r2SCAN run on Ba₂SrTi₃O₉ (#123), -1% uniaxial strain parallel to [001] finished: theoretical lowest direct band-gap energy E_dir = 2.385 eV
LDA run on InGa₂AlSe₆ (#8) finished: theoretical lowest direct band-gap energy E_dir = 0.507 eV
LAK run on In₂AlGaP₃As (#38) finished: theoretical lowest direct band-gap energy E_dir = 1.400 eV
r2SCAN run on TiSiO₄ (#65), +2.4% axial strain along [100] at fixed cross-section finished: theoretical lowest direct band-gap energy E_dir = 1.599 eV
HSE06 run on GaBP₂ (#115), pressure: 20 GPa (remark: doubtful: the step to a band edge, which was taken from another method's bands, may not hold here) finished: theoretical lowest direct band-gap energy E_dir = 1.074 eV
HSE06@PBE run on YLuSi2O7 (C2), +0.75% uniaxial strain along [010] finished: theoretical lowest direct band-gap energy E_dir = 6.762 eV
LDA run on Ag₂Si₂O₅ (#3) finished: theoretical lowest direct band-gap energy E_dir = 1.389 eV
LDA run on BeCdSSe (R3m) finished: theoretical lowest direct band-gap energy E_dir = 1.858 eV
HSE06@PBE run on CdPb₅O₆, 2D form, +0.5% in-plane uniaxial strain perpendicular to the shortest lattice vector finished: theoretical lowest direct band-gap energy E_dir = 3.277 eV
HSE06 run on ferroelectric LiNbO₃ (#161) finished: theoretical lowest direct band-gap energy E_dir = 4.939 eV; vs experimental value: smallest direct gap 4.3 eV (single crystal, 298 K, direct transition)
PBEsol run on BiOF (#166), -2.4% (0001) biaxial strain finished: theoretical lowest direct band-gap energy E_dir = 3.082 eV; vs experimental value: unstrained BiOF (P4/nmm): band gap 3.6 eV (direct)
PBE+D3(BJ) run on AgAlPCl (R3m) (remark: doubtful: the gap is so narrow that the bands may be crossed or inverted) finished: theoretical lowest direct band-gap energy E_dir = 0.579 eV
GFN1-xTB (tight binding) run on WMoS₂Se₂ (#187), -4.5% (0001) biaxial strain finished: theoretical lowest direct band-gap energy E_dir = 1.449 eV; vs experimental value: WMoS2Se2 (alloy, P63/mmc): optical gap 1.74 eV (nanostructure, UV-Vis absorbance)
HSE06 run on Ga₂AlN₃ (#186) finished: theoretical lowest direct band-gap energy E_dir = 3.857 eV; vs experimental value: Ga2AlN3 (alloy, P63mc): band gap 4.09 eV (film, photoluminescence peak)
optB88-vdW run on Sn₂Pb₂SSe₃ (#6), pressure: 2 GPa finished: theoretical lowest direct band-gap energy E_dir = 0.820 eV
MS2 run on InAl₂BP₄ (#156) finished: theoretical lowest direct band-gap energy E_dir = 0.638 eV
HSE06@PBE run on LiF (Fm-3m), -0.5% uniaxial strain along [001] finished: theoretical lowest direct band-gap energy E_dir = 11.06 eV; vs experimental value: unstrained LiF (Fm-3m): band gap 14.0 eV
PBE run on baddeleyite-type TiO2 (P21/c), at 7.5 GPa finished: theoretical lowest direct band-gap energy E_dir = 2.302 eV; vs experimental value: TiO2 (anatase, I41/amd) at ambient pressure: smallest direct gap 3.98 eV (experiment quoted from earlier work)
GW (G₀W₀@PBE) run on BN (#42), +1.5% (010) biaxial strain finished: theoretical lowest direct band-gap energy E_dir = 6.058 eV; vs experimental value: BN (hexagonal (layered), P63/mmc): smallest direct gap 6.42 eV (film, 300 K, photocurrent excitation spectroscopy)
GLLB-SC run on CaPbTi₂O₆ (#99), +2.4% uniaxial strain parallel to [110] finished: theoretical lowest direct band-gap energy E_dir = 4.314 eV
GLLB-SC run on WMoS4, sheet, +2.25% biaxial strain in its plane finished: theoretical lowest direct band-gap energy E_dir = 2.137 eV
PBEsol run on AlN (Fm-3m) finished: theoretical lowest direct band-gap energy E_dir = 5.653 eV; vs experimental value: AlN (F-43m): smallest direct gap 5.93 eV (film, spectroscopic ellipsometry)
HSE06@PBE run on La₃SiI₅ (#2) finished: theoretical lowest direct band-gap energy E_dir = 0.777 eV
PBEsol run on Ge₃Sn₃N₈ (#166), +2% (112̄0) biaxial strain finished: theoretical lowest direct band-gap energy E_dir = 0.263 eV